Simulation summary

| Formula | Space group | Case | Method | Remark | Result | measured |
|---|---|---|---|---|---|---|
| Ge<sub>2</sub>Si<sub>3</sub> (110) | C2/c | 14.0 Å film, hydrogen-capped | HSEsol | - | calculated E<sub>gap</sub> 1.48 eV | - |
| K<sub>2</sub>LiGaAs<sub>2</sub> (110) | Cmce | 14.4 Å film | MACE-MPA-0 (machine-learned potential) | - | γ<sub>surf</sub> 0.39 J/m2 | - |
| Al2PAs | R-3m | - | r²SCAN | - | ΔH<sub>f</sub> -0.32 eV per atom | - |
| La<sub>4</sub>Y<sub>4</sub>Sc (001) | I4/mmm | 5.1 Å film | r²SCAN | - | γ<sub>surf</sub> 0.83 J/m2 | - |
| mercuric selenide (HgSe) | Pmmn | - | Stillinger-Weber (force field) | - | volume per atom 32.3 A^3/atom | HgSe (F-43m): volume = 27.98 Å³/atom (diffraction) |
| scandium aluminate perovskite | - | Cd-on-Sc substitution (Cd<sub>Sc</sub>), 1 in 8 | GGA-PBEsol | - | cell spin magnetic moment 0.962 μ_B; highest spin moment of any atom 0.135 μ_B | - |
| Al<sub>2</sub>Se<sub>5</sub> | C2/m | - | rVV10 | - | bulk modulus K 23 GPa | - |
| CsKC<sub>2</sub> (010) | Pnma | 5.9 Å film | GGA-PBEsol | - | EA 0.69 eV | - |
| La<sub>2</sub>RuFeSi<sub>4</sub> (010) | Amm2 | 8.4 Å film | r²SCAN | doubtful | workfunction 3.73 eV | - |
| W2Fe3P | P63/mmc | (10-10) surface, 8.2 Å film | r²SCAN | - | net magnetization 1.16 Bohr magnetons per atom | - |
| Sr<sub>2</sub>AgPdNi<sub>4</sub>Au<sub>4</sub> | C2 | - | r²SCAN | - | calculated density 10.78 g/cm^3; average nearest-neighbour interatomic distance 2.668 angstrom; a-axis lattice constant 5.240 angstrom; lattice constant b 9.688 angstrom; c-axis lattice parameter 8.574 angstrom; cell angle beta (conventional cell) 90.17 ° | - |
| RbO<sub>2</sub>F<sub>2</sub> | C2/m | - | GGA-PBEsol | - | ΔH<sub>f</sub> -1.09 eV per atom | - |
| Pd2PtAl | P4/mmm | - | r²SCAN | - | calculated density 12.37 g/cm^3; average nearest-neighbour interatomic distance 2.727 angstrom; mean bond length at the Pt site for 12-fold coordination 2.743 angstrom; mean bond length at the Pd site for 12-fold coordination 2.743 angstrom | - |
| Tl<sub>3</sub>TiOF<sub>5</sub> | P1 | neutral Tl vacancy defect (Vac<sub>Tl</sub>) (site 3 of 3), 30-atom cell | DD-RSH-CAM | - | calculated energy separation between the highest filled and lowest empty states 3.172 eV; cell spin magnetic moment 1 μ_B; highest spin moment of any atom 0.318 μ_B | - |
| Sn<sub>2</sub>BiTaO<sub>6</sub> | R3 | Ga-on-Sn substitution (Ga<sub>Sn</sub>) (site 2 of 2), 1 in 8 | rVV10 | - | substitution energy 0.87 eV | - |
| In<sub>2</sub>GaAs<sub>3</sub> (110) | C222<sub>1</sub> | 5.7 Å film | HSE | - | calculated direct band gap 1.149 eV | - |
| GaAl<sub>3</sub>P<sub>2</sub>As<sub>2</sub> | R3m | neutral F at an interstitial site (F<sub>i</sub>), 32-atom cell, from the pure elements | r²SCAN | - | E<sub>f</sub> -1.91 eV | - |
| TiIrRhGa | I-4m2 | neutral Rh-on-Ti antisite, 32-atom cell, from the pure elements | PET-MAD-S 1.6 (machine-learned potential) | - | E<sub>f</sub> 2.10 eV | - |
| BaSrNiF<sub>6</sub> | P3m1 | - | r²SCAN | - | ΔH<sub>f</sub> -3.53 eV per atom | - |
| CoP<sub>2</sub>O<sub>7</sub> | C2 | - | GAM | - | highest spin moment of any atom 3.096 μ_B | - |
| Tl2MnBr4Cl2 | I4/mmm | - | vdW-DF-cx | - | highest spin moment of any atom 2.771 μ_B | - |
| MgGaAs | C2 | (100) surface, 7.4 Å film | r²SCAN | - | ionization potential 4.57 eV | - |
| ScHfRhZn | F-43m | neutral Hf-on-Zn antisite, 32-atom cell | HSE03 | - | density of states within about 0.4 eV of the Fermi energy 0.603 states/eV per atom | - |
| Ti<sub>5</sub>WGe<sub>2</sub>Si<sub>2</sub> (100) | Cmmm | 3.5 Å film | GGA-PBEsol | - | workfunction 3.99 eV | - |
| Mn<sub>2</sub>FeAl<sub>3</sub> | P4/mmm | Ga-on-Al substitution (Ga<sub>Al</sub>) (13-fold site), 1 in 12 | HSE | - | density of states within about 0.4 eV of the Fermi energy 0.356 states/eV per atom; spin polarization near E<sub>F</sub> -38.73 %; cell spin magnetic moment 26.89 μ_B; highest spin moment of any atom 3.773 μ_B | - |
| CaAl2Te4 | Cccm | Bi substituting for Te (site 2 of 2), 1 in 16 | r2SCAN+rVV10 | - | substitution energy 2.13 eV | - |
| LiScPdSn | F-43m | Ga-on-Sn substitution (Ga<sub>Sn</sub>), 1 in 8 | DFT-LDA | doubtful: it includes the strain energy of another functional's geometry | substitution energy 0.59 eV | - |
| Pt<sub>7</sub>Cu | Fm-3m | Ag-on-Pt substitution (Ag<sub>Pt</sub>) (next to 12 Pt), 1 in 28 | rMS-RPBEl | - | density of states within about 0.4 eV of the Fermi energy 1.124 states/eV per atom | - |
| Sc5Sb4Se | Immm | neutral Se-on-Sb antisite (site 1 of 2), 30-atom cell, from the pure elements | DFT-LDA | doubtful: it includes the strain energy of another functional's geometry | E<sub>f</sub> -1.05 eV | - |
| SrZnSi | P6<sub>3</sub>/mmc | - | GGA-PBEsol | - | calculated E<sub>gap</sub> 0.00 eV | - |
| BaCa<sub>2</sub>Sn | Cmcm | - | GGA-PBEsol | - | ΔH<sub>f</sub> -0.49 eV per atom | - |
| Hf<sub>2</sub>S<sub>3</sub>Se | Pm | ultrathin sheet, 1 layer | rVV10 | - | ionization potential 6.14 eV | - |